DFT results

According to BLYP, InScYN<sub>3</sub> in Imm2 has an enthalpy of formation of -1.05 eV/atom.
At the DFT (LDA) level, a 2D slab of Zr<sub>2</sub>Se<sub>3</sub>S<sub>3</sub> (-2% equibiaxial in-plane strain) shows an average nearest-neighbor distance ⟨d<sub>NN</sub>⟩ of 2.405 Å, a z<sub>max</sub> − z<sub>min</sub> of the atomic positions of 6.326 Å, a shortest Se nearest-neighbour distance of 2.265 Å and a largest Se–ligand distance in the first coordination shell of 2.742 Å.
At the DFT-PBEsol level, Al<sub>4</sub>PSb<sub>3</sub> in Pmm2 (-1% isotropic strain within the (001) plane) (remark: without LO-TO splitting) shows a maximum zone-center phonon frequency (no LO-TO splitting) of 398 cm⁻¹.
At the DFT-PBE level, Al<sub>2</sub>Zn<sub>3</sub>Pd<sub>3</sub> in Pmm2 (at p = 9 GPa) shows an a of 4.185 Å, a cell parameter along the b axis of 5.535 Å, a cell length c of 4.791 Å, a mass per unit volume of 8.521 g/cc, an average nearest-neighbor distance ⟨d<sub>NN</sub>⟩ of 2.627 Å and a shortest Pd nearest-neighbour distance of 2.625 Å.
According to HSEsol, alpha-manganese monosulfide in Fm-3m (remark: not the ground state) has a largest local magnetic moment (spin contribution) of 4.525 Bohr magnetons. Measurements on it find an ordered moment of 4.54 μB (powder, for Mn, 4.2 K, neutron diffraction).
At the DFT (LDA) level, niobium subcarbide in Pnma (biaxially strained by +2.25% in the (001) plane, cell otherwise fixed) shows a calculated bandgap of 0.00 eV. Experiment gives unstrained NbC0.5 (alloy, orthorhombic) a band gap of 0 eV (a metal, no gap).
According to DFT-PBEsol, PbZnSeTe in R3m has a frequency of the lowest Γ-point optical mode (negative values denote imaginary frequencies) of 59.69 cm⁻¹.
At the DFT (LDA) level, a sheet of HfZrS4 shows a direction-averaged hole mass m<sub>h</sub> (harmonic mean) of 0.238 m₀.
At the DFT-r2SCAN level, GaLi in Fd-3m shows a frequency of the lowest Γ-point optical mode (negative values denote imaginary frequencies) of 179.1 cm⁻¹.
According to DFT-r2SCAN, Zr<sub>2</sub>SnSr<sub>3</sub>O<sub>9</sub> in Cmmm (at p = 12 GPa) has a calculated smallest direct gap of 4.795 eV.
According to DFT-PBEsol, VTaC<sub>2</sub> in P4/mmm has an enthalpy of formation of -0.54 eV/atom.
At the DFT-PBEsol level, sodium lanthanum titanate in I-42m shows a frequency of the lowest Γ-point optical mode (negative values denote imaginary frequencies) of -64.25 cm⁻¹.